Q: What does DD-r²SCANH with spin-orbit coupling give for PbHg3Ti4O12 (Im-3)?
A: The calculated band gap is 2.91 eV.
As measured, it has a band gap of 2.12 eV (cubic A-site-ordered quadruple perovskite, powder, UV-Vis-NIR absorption).

Task: estimate the HSE result for hexagonal Mg2InSbTe2 (P63mc, no. 186).
Answer: calculated band gap 1.42 eV

Task: estimate the r²SCAN result for rhombohedral Sc2MgB6 (scandium magnesium boride) (R-3m, no. 166).
Answer: calculated band gap 0.00 eV

Q: What does HSE give for cubic thallium arsenic selenide (P213, no. 198)?
A: The calculated band gap is 1.55 eV.
As measured, Tl3AsSe3 (R3m) has a band gap of 1.3 eV.

Q: What does r²SCAN+rVV10 give for orthorhombic zinc oxide (Pnma, no. 62)?
A: The calculated band gap is 1.24 eV.
In experiments on ZnO (hexagonal, P63mc), the band gap is 3.35 eV.

Task: estimate the HSEsol result for tetragonal MgAl2Te4 (magnesium aluminum telluride) (I-4, no. 82).
Answer: calculated band gap 2.87 eV

Q: What does HSE give for Zn3BeSe4 (P-4m2)?
A: The calculated band gap is 2.67 eV.

Q: What does r²SCAN give for rhombohedral Li-Pt-Al compound LiPt2Al4 (R-3m, no. 166)?
A: The calculated band gap is 0.00 eV.

Q: What does HSE give for rhombohedral sodium metavanadate (R3c, no. 161)?
A: The calculated band gap is 3.44 eV.
Measurements on NaVO3 (C2/c) find a band gap of 3.1 eV (powder, 295 K, diffuse reflectance).

Task: estimate the r²SCAN result for tetragonal Sc2HfTaCN3 (P4mm, no. 99).
Answer: calculated band gap 0.00 eV

Task: estimate the r²SCAN result for hexagonal SiB2 (P6/mmm, no. 191).
Answer: calculated band gap 0.00 eV

Task: estimate the HSE result for hexagonal ZnMoN2 (zinc molybdenum nitride) (P63mc, no. 186).
Answer: calculated band gap 0.56 eV